DFT results

ErSiTi (P4/nmm), +2.4% biaxial strain in the (110) plane
functional: r2SCAN
remark: doubtful: the cell isn't fully relaxed
net moment: 0.8 μB per atom

TiO2(B) (C2/m), -1% uniaxial strain along [100]
functional: PBEsol
mean electron mass: 1.98 electron masses
experimental value: unstrained TiO2 (anatase, I41/amd): electron mass = 1 m_e (smallest effective mass, slightly oxygen-deficient)

AlMg$_2$N$_4$Sb (Pmn2$_1$), +0.75% uniaxial strain along [001]
functional: PBEsol
hole mass (harmonic mean over directions): 1.379 m_e
energy relative to the unstrained cell: 0.414 meV/atom
uniaxial stress, positive in tension: 1.504 GPa

CdSeSnTe (P4/mmm)
functional: r2SCAN
density of states within about 0.2 eV of the Fermi level: 0.157 states/eV per atom
mean Fermi velocity: 7.774 10⁵ m/s

As$_2$Ba$_3$Bi (P$\bar{6}$2m)
functional: PET-OMat-S+D3(BJ) (machine-learned potential)
elastic constant C44: 13.10 GPa
Poisson's ratio (Hill average): 0.307
longitudinal speed of sound in a polycrystal: 2.983 km/s
transverse speed of sound in a polycrystal: 1.575 km/s
elastic Debye temperature: 155.1 K

Ge$_3$Pt$_2$Se$_5$ (R$\bar{3}$m)
functional: MACE-MPA-0 (machine-learned potential)
volume: 21 Å³ per atom

rubidium tribromide (RbBr$_3$) (R$\bar{3}$m)
functional: MS2
volume: 53 Å³ per atom

ordered Ta$_{0.5}$Nb$_{0.5}$Pt$_2$ (P$\bar{3}$m1)
functional: r2SCAN
density of states within about 0.4 eV of the Fermi level: 1.022 states/eV per atom

Au$_4$Cu$_3$Ni$_2$Sn$_3$ (P3m1)
functional: r2SCAN
energy of formation: 0.1 eV per atom

As$_3$B$_2$In$_2$Sb (Fmm2)
functional: r2SCAN
density of states within about 0.2 eV of the Fermi level: 0.040 states/eV per atom

Bi$_2$Ge$_2$Te$_5$ (P1), P1 order with 44% unlike pairs
functional: LDA
remark: doubtful: it includes the strain energy of another functional's geometry
energy relative to the Cm order: -10.05 meV/atom

C$_{20}$H$_{16}$Br$_2$ (P$\bar{1}$), at 6 GPa
functional: r2SCAN+D3(BJ)
volume: 8 Å³ per atom
experimental value: C20H16Br2 (P-1) at ambient pressure: volume = 10.60 Å³/atom (133 K, diffraction)

F$_6$HgIr (R$\bar{3}$)
functional: SevenNet-0 (machine-learned potential)
lowest optical phonon at the zone centre (negative if imaginary): 72.81 cm⁻¹

diiron silicide (Fe$_2$Si) (P$\bar{6}$2m)
functional: LDA
density of states within about 0.2 eV of the Fermi level: 0.727 states/eV per atom
spin polarisation near the Fermi level: -55.52 %
largest spin moment on one atom: 2.215 μB

Ba2Mg6Si2Ge (Cm)
functional: r2SCAN-L
remark: doubtful: it includes the strain energy of another functional's geometry
energy relative to the Amm2 order: 0.080 meV/atom

Y6ScGaN8 (P2/m), -3% biaxial strain in the (001) plane
functional: PBEsol
remark: doubtful: the gap is so narrow that the bands may be crossed or inverted
calculated band gap: 0.1 eV

Al$_4$As$_3$Ga$_2$N$_3$ (P3m1)
functional: PET-OMAD-S (machine-learned potential)
shear modulus (Hill average): 28.91 GPa
Young's modulus (Hill average): 78.90 GPa
elastic constant C11: 125.2 GPa
elastic constant C12: 76.34 GPa
elastic constant C13: 71.42 GPa
elastic constant C33: 203.1 GPa

Ba$_2$NbO$_6$Tl (R$\bar{3}$), -0.8% uniaxial strain along [0001]
functional: LDA
mean electron mass: 0.35 electron masses

molybdenum(IV) selenide (MoSe$_2$) (P4$_2$/mnm)
functional: PBEsol
density of states within about 0.2 eV of the Fermi level: 0.645 states/eV per atom

AcBiCd$_2$O$_6$ (R3)
functional: PBEsol
remark: doubtful
hole mass (harmonic mean over directions): 2.426 m_e

AgCo$_2$Sn$_4$ (R$\bar{3}$m)
functional: LDA
volume: 19 Å³ per atom

Mg3BN3 (P4/mmm), +1.5% uniaxial strain along [001], other dimensions held
functional: vdW-DF2
energy relative to the unstrained cell: 1.944 meV/atom
uniaxial stress, positive in tension: 3.617 GPa

Fe$_2$HfPd$_9$ (P4/mmm), +1% biaxial strain in the (110) plane
functional: HSE12s
net moment: 0.8 μB per atom

Bi$_4$GeSe$_8$Sn, free-standing 2D crystal
functional: mTASK
remark: doubtful
ionization potential: 5.7 eV